First-principles data

Compound & Symmetry & Case & Functional & Remark & Result & experimental value \\
\hline
Rb2MnSe2 & Ibam & Na substituting for Rb, 1 in 12 & DFT (PBEsol) & not the ground state & substitution energy 0.5 eV & - \\
SnIrMnTi & F$\bar{4}$3m, no. 216 & - & r2SCAN meta-GGA & - & calculated smallest direct gap 0.677 eV & - \\
FeMn$_{2}$Ge$_{3}$ & Cmmm, no. 65 & - & r2SCAN meta-GGA & - & volume 15 Å³ per atom & - \\
Ag$_{2}$Ca$_{3}$Ge$_{4}$ & C2/m, no. 12 & - & DFT (PBEsol) & - & lowest optical phonon at the zone centre (negative if imaginary) 36.70 cm⁻¹ & - \\
ordered Sc$_{0.875}$Al$_{0.125}$N & P2/m, no. 10 & neutral vacancy on the scandium sublattice (V$_{Sc}$) (site 3 of 5), 32 atoms/cell & HSE06 hybrid DFT & doubtful & net spin moment of the cell 3 μB & - \\
ordered W$_{0.5}$Mo$_{0.5}$S$_{2}$ & Cmm2, no. 35 & - & HSE06+D3(BJ) & - & calculated band gap 1.5 eV & W0.5Mo0.5S2 (alloy, P63/mmc): band gap = 1.4 eV (photoluminescence at ambient conditions) \\
AuBaO$_{2}$ & P6$_{3}$/mmc, no. 194 & - & WC & doubtful: a missing or small moment may come from starting with too little spin, or none & density of states within about 0.2 eV of the Fermi level 1.519 states/eV per atom & - \\
CuRh$_{5}$Ti$_{4}$ & P4/mmm, no. 123 & substitutional gold impurity at the copper site (Au$_{Cu}$), on 1 of 4 sublattice sites & DFT (PBEsol) & - & substitution energy 0.4 eV & - \\
Ba2RuO2Se2 & C2/m & (010) surface, 8.0 Å film & HSE06 hybrid DFT & doubtful: it includes the strain energy of another functional's geometry & surface energy 0.6 J/m² & - \\
NbVS5 & P21/m & - & HSE06+D3(BJ) & - & density of states within about 0.4 eV of the Fermi level 0.186 states/eV per atom & - \\
AuAgS & P2$_{1}$/m, no. 11 & substitutional tellurium impurity at the sulfur site (Te$_{S}$), on 1 of 12 sublattice sites & rVV10 & - & calculated widest gap near the Fermi level 0.555 eV; calculated gap between filled and empty levels 0.555 eV & - \\
CrNa$_{3}$O$_{4}$(100) surface & I$\bar{4}$2m, no. 121 & thickness t = 7.5 Å & r²SCAN+rVV10 & - & ionization energy 3.5 eV & - \\
Cd4HgS2TeSe2 & Cm & - & PET-OMAD-S (machine-learned potential) & - & shear modulus (Hill average) 15.08 GPa; Young's modulus (Hill average) 41.19 GPa; highest zone-centre vibration of the computed cell 283.3 cm⁻¹; energy of mixing from Cd4HgS2Se3 and Cd4HgS2Te3 in the Cm structure 7.606 meV/atom; Poisson's ratio (Hill average) 0.366; longitudinal speed of sound in a polycrystal 3.460 km/s & - \\
Sc$_{8}$Y & I4/mmm, no. 139 & - & HSE06 hybrid DFT & - & calculated band gap 0.0 eV & - \\
YAlN2 & Pna21 & (010) surface, 3.5 Å film & r²SCAN+D3(BJ)-ATM & - & ionization energy 3.7 eV & - \\
vanadium dioxide(R) & - & (110) slab, thickness t = 12.8 Å & r2SCAN meta-GGA & - & work function 5.7 eV & VO2 (P21/c): work function = 4.81 eV \\
InSc$_{4}$C$_{2}$S & P$\bar{6}$m2, no. 187 & substitutional silicon impurity at the indium site (Si$_{In}$), on 1 of 4 sublattice sites & HSE06 hybrid DFT & - & density of states within about 0.4 eV of the Fermi level 0.138 states/eV per atom & - \\
RhRuZrHf(110) surface & F$\bar{4}$3m, no. 216 & thickness t = 9.1 Å & DFT (PBEsol) & - & surface energy 1.9 J/m² & - \\
InGaSTe & P-6m2 & P substituting for Te, 1 in 8 & HSE06+D3(BJ) & - & substitution energy 1.0 eV & - \\
Fe$_{3}$LaBa$_{2}$O$_{9}$ & P$\bar{3}$m1, no. 164 & neutral lanthanum-on-barium antisite (La$_{Ba}$), 45 atoms/cell & DFT (PBEsol) & - & density of states within about 0.4 eV of the Fermi level 0.356 states/eV per atom; spin polarisation near the Fermi level -49.21 %; net spin moment of the cell 29.47 μB; largest spin moment on one atom 2.707 μB & - \\
Ni$_{3}$Rh(111) surface & Pm$\bar{3}$m, no. 221 & thickness t = 6.2 Å & PBEsol+DMFT & - & largest lasting moment of a d shell in the paramagnet 0.430 μB; largest instantaneous moment of a d shell 1.235 μB; mass enhancement of the quasiparticles 2.135 & - \\
IrLaSiP & P4/nmm, no. 129 & substitutional cobalt impurity at the iridium site (Co$_{Ir}$), on 1 of 8 sublattice sites & DFT (PBEsol) & - & substitution energy 0.9 eV & - \\
Ni$_{5}$Nb$_{3}$Sb$_{5}$ & C2, no. 5 & neutral nickel-on-antimony antisite (Ni$_{Sb}$) (site 2 of 3), 26-atom supercell, referenced to the pure elements & N12 & doubtful: it includes the strain energy of another functional's geometry & formation energy 3.7 eV & - \\
AlCr & Pnma, no. 62 & substitutional molybdenum impurity at the chromium site (Mo$_{Cr}$) (next to 8 Al and 6 Cr), on 1 of 16 sublattice sites & SCAN+rVV10 & doubtful: the moment doesn't fit the electron count, so bands are partly filled on this k-mesh & net spin moment of the cell 1.832 μB; largest spin moment on one atom 3.125 μB & - \\
ordered WSe$_{1.5}$Te$_{0.5}$ & P1, no. 1 & substitutional bismuth impurity at the selenium site (Bi$_{Se}$) (site 5 of 6), on 1 of 12 sublattice sites & HSE06+D3(BJ) & - & calculated widest gap near the Fermi level 0.576 eV; calculated gap between filled and empty levels 0.000 eV & - \\
Cu$_{2}$Ni$_{5}$La$_{5}$ & C2/m, no. 12 & substitutional yttrium impurity at the lanthanum site (Y$_{La}$) (11-fold site), on 1 of 15 sublattice sites & DFT (PBEsol) & - & substitution energy -0.2 eV & - \\
Ti4Mo3 & R-3m & (10-11) surface, 11.3 Å film & r²SCAN+SOC & doubtful: it includes the strain energy of another functional's geometry & surface energy 2.3 J/m² & - \\
Al$_{3}$AgNi & R3m, no. 160 & - & HSE06 hybrid DFT & - & density of states within about 0.2 eV of the Fermi level 0.340 states/eV per atom & - \\
Zn$_{4}$Au$_{5}$Ge & P4/mmm, no. 123 & - & DFT (PBEsol) & - & lowest optical phonon at the zone centre (negative if imaginary) 31.70 cm⁻¹ & - \\
ordered HfSe$_{1.4}$Te$_{0.6}$ & P3m1, no. 156 & substitutional niobium impurity at the hafnium site (Nb$_{Hf}$) (site 5 of 5), on 1 of 15 sublattice sites & r²SCAN+D3(BJ) & - & density of states within about 0.4 eV of the Fermi level 0.268 states/eV per atom & - \\
Sn$_{2}$AuNi$_{2}$Sb$_{2}$(10$\bar{1}$1) surface & R$\bar{3}$m, no. 166 & thickness t = 7.3 Å & r2SCAN meta-GGA & - & work function 4.4 eV & - \\
Ga4TeSeS2 & - & Sb substituting for Se in a sheet, 1 in 4 & MS1 & doubtful & electron affinity 5.2 eV & - \\